formula  symmetry  expt.  theory  remark  result
tetragonal Pd6Pm2B  P4/mmm  -  DFT-r2SCAN  4f moments left out  net moment 0.0 μB per atom
CsCl-type nickel monoaluminide  -  shear modulus 70 GPa (single crystal, aggregate average of measured single-crystal constants), Young's modulus 184 GPa (B2, 298 K)  DFT-r2SCAN  -  shear modulus 84 GPa; Young's modulus 219 GPa
orthorhombic GdSI  Pmmn  -  DFT-PBE  -  volume 40 Å³ per atom
hexagonal AgLiC2  P-6m2  -  DFT-r2SCAN  -  volume 16 Å³ per atom
monoclinic ZnAg2SiO4  Pc  -  DFT-r2SCAN  -  bulk modulus 113 GPa
orthorhombic manganese chromate  Cmcm  -  DFT (r2SCAN)  -  band gap of the r2SCAN run from which G0W0 starts 0.39 eV
Si16Sb8As30Te9  P-3  -  DFT-HSE06  -  calculated least direct gap 0.54 eV
NOBr3  P21/m  -  r2SCAN+D4  -  net moment 0.0 μB per atom
hexagonal CdYGe  P-62m  -  DFT-PBE  -  energy of formation -0.5 eV per atom
orthorhombic CoLi2OS  Pmc2_1  -  DFT-r2SCAN  -  net moment 0.0 μB per atom
rhombohedral magnesium cyanamide  R-3m  -  DFT-r2SCAN  -  density 2.47 g/cm³; energy above competing phases -317 meV/atom; cohesive energy 5.48 eV/atom
tetragonal OsTl2Br6  I4/mmm  -  r2SCAN+rVV10  -  calculated least direct gap 0.44 eV